At the HSEsol level, YTaN2O (Pmc2_1, no. 26) shows a calculated energy band gap of 3.57 eV. In the lab, YTaN2O (alloy, Pnma) shows a band gap of 2.1 eV (diffuse reflectance).
At the HSE06+D3(BJ) level, a 2D form of Th2S2SeH2 (R-3m, no. 166) (1-layer-thick film) shows a calculated energy band gap of 3.65 eV.